Simulation summary

Within rigid-ion Morse (force field), ZnO (F-43m) is found to have a G_VRH of 37.99 GPa, a Young's modulus E in the Hill approximation of 105.2 GPa, an elastic constant C11 of 171.8 GPa, an elastic constant C12 of 141.4 GPa and an elastic constant C44 of 68.87 GPa. In the lab, ZnO (hexagonal, P63mc) shows a Young's modulus of 122 GPa (polycrystal, 293 K). In the lab, ZnO (wurtzite, P63mc) shows a shear modulus of 45 GPa.
Within GFN1-xTB (tight binding), Si₂Ge₃C₃ (No. 160) is found to have a maximum zone-centre phonon frequency ω_max of the modelled cell of 604.5 cm^-1.
MoB₂ (molybdenum diboride) (No. 194) was studied in r2SCAN, where its unit cell dimension a equals 3.013 angstrom and its lattice constant c equals 13.93 angstrom.
Within PBE0@PBE, the (001) ZnMg₂O₃ surface (No. 139) (19.0 Å thick) is found to have an E_vac − E_VBM of 6.36 eV.
Within PBE, Mo2WSn6 (C222) is found to have a volume of 19.9 Å3/atom.
The (001) surface of tetragonal BaO2 (I4/mmm) (10.1 Å film) was studied in HSE06@PBE, where its calculated bandgap equals 4.11 eV.
A neutral vacant Sn site (Va_Sn) in ordered Sn₀.₃₇₅Ge₀.₆₂₅ (No. 215) (supercell of 32 atoms) was studied in PBEsol, where its DOS within ~0.4 eV of EF equals 0.284 states/eV per atom.
Ti₃C₂F (No. 115) was studied in PBEsol, where its DOS within ~0.4 eV of EF equals 0.757 states/eV per atom.
A two-dimensional (2D) nanosheet of MoSeS (molybdenum sulfoselenide) (No. 12) (thickness 1 layer) was studied in HSE06@PBE, where its E_vac − E_VBM equals 5.67 eV.
Within r2SCAN, NiPdSi2 (P21) is found to have a unit cell dimension a of 4.472 angstrom, a b-axis length of 4.881 angstrom, a lattice constant c of 4.665 angstrom, a calculated density of 7.224 g/cc, a ⟨dNN⟩ of 2.392 angstrom and a β (conventional cell) of 92.49 deg.
Within HSEsol, InGaZnO4 (R3m) is found to have a calculated widest DOS gap near the Fermi level EF of 2.918 eV and a calculated gap between the highest occupied and lowest unoccupied levels of 2.918 eV. When InGaZnO4 (phase not stated) is measured, the band gap is 3.4 eV.
Within optB88-vdW, a two-dimensional (2D) nanosheet of ordered GaTe₀.₅Se₀.₅ (No. 160) (3L) (remark: doubtful) is found to have an electron affinity χ of 4.00 eV.
TiSn2S6 (C2/m) was studied in PBE+D3(BJ), where its volume equals 21.3 Å3/atom.
A Se-for-S substitution (Se_S) (site 3 of 4) in ReMoS₄ (No. 2) (1 out of 16) was studied in PET-OMat-S (machine-learned potential) (remark: doubtful: it includes the strain energy of another functional's geometry), where its substitution energy equals 0.41 eV.
A neutral vacant In site (Va_In) in ordered Sc₀.₅In₀.₅N (No. 166) (pure-element reservoirs, 32-atom supercell) was studied in SevenNet-0 (machine-learned potential), where its formation energy E_f equals 1.38 eV.
the (112̄0) WC-type niobium mononitride surface (10.3 Å thick) was studied in revPBE (remark: doubtful: it includes the strain energy of another functional's geometry), where its surface energy per unit area equals 2.85 J/m².
A sheet of CdZnCl4 was studied in PBE, where its E_vac − E_VBM equals 7.91 eV.
An O-for-N substitution (O_N) in ZrNbN₂ (No. 187) (1 out of 18) was studied in PBEsol, where its substitution energy equals -1.17 eV.
Tl₃AsSe₃ (thallium arsenic selenide) (No. 160) was studied in WC, where its volume equals 27.6 Å3/atom. Experimentally, it has a volume of 28.50 Å³/atom (diffraction).
An As-for-S substitution (As_S) (site 3 of 3) in ordered GaSe₀.₆₂₅S₀.₃₇₅ (No. 156) (1 out of 9) was studied in r2SCAN+D3(BJ) (remark: doubtful), where its net spin magnetization integrated over the cell equals 0.125 Bohr magnetons and its maximum atom-resolved spin moment equals 0.029 Bohr magnetons.
Within revPBE, a (100)-oriented surface of cassiterite (stannic oxide) (9.5 Å thick) is found to have an electron affinity χ of 6.18 eV. Experimentally, SnO2 (P42/mnm) has an electron affinity of 4.8 eV.
A neutral Hf vacancy (site 1 of 2) in Hf4Ni4PbSi3 (P-43m) (24-atom cell) was studied in PBEsol, where its avg. 1NN radial relaxation around the defect (+ outward, − inward) equals -0.165 angstrom and its maximum host-atom displacement equals 0.165 angstrom.
The (001) surface of FeAs4 (C2/c) (20.7 Å film) was studied in PBEsol (remark: doubtful), where its surface energy per unit area equals 0.71 J/m².
FeNi (No. 12) was studied in PBE, where its DOS within ~0.4 eV of EF equals 1.052 states/eV per atom, its spin polarisation in the vicinity of the Fermi level equals -51.98 % and its maximum atom-resolved spin moment equals 2.565 Bohr magnetons. Experiment gives Fe0.5Ni0.5 (alloy, Fm-3m) an ordered moment of 2.6 μB (for Fe, neutron diffraction and magnetometry).
A Br-for-Se substitution (Br_Se) in ordered InSe₀.₂₅S₀.₇₅ (No. 6) (1 out of 4) was studied in r2SCAN, where its substitution energy equals 0.56 eV.
Ga₂In₅Al₃As₁₀ (No. 6) was studied in PBEsol, where its enthalpy of formation equals -0.27 eV/atom.
Within PBE, the (001) scheelite-type silver(I) perrhenate surface (8.7 Å thick) is found to have an electron affinity χ of 5.06 eV.
the (010) Ni₃Pd₂PtSi₃ surface (No. 38) (15.9 Å thick) was studied in r2SCAN, where its calculated bandgap equals 0.00 eV.
Within PBE, the (112̄0) Ag₃Au surface (No. 166) (5.9 Å thick) (remark: doubtful: the k-mesh, or the interpolation on it, may be too coarse) is found to have a DOS within ~0.2 eV of EF of 0.427 states/eV per atom.
A neutral O vacancy (next to 1 Nb) in ScNbO4 (P21) (24-atom cell) was studied in PBE, where its net spin magnetization integrated over the cell equals 1.999 Bohr magnetons.
Bi₂O₂BrCl (No. 74) was studied in PBE+D3(BJ), where its volume equals 19.9 Å3/atom.
A (112̄0)-oriented surface of CdHfO₃ (cadmium hafnate) (No. 161) (5.5 Å thick) was studied in PBE (remark: doubtful: it includes the strain energy of another functional's geometry), where its surface energy per unit area equals 0.98 J/m².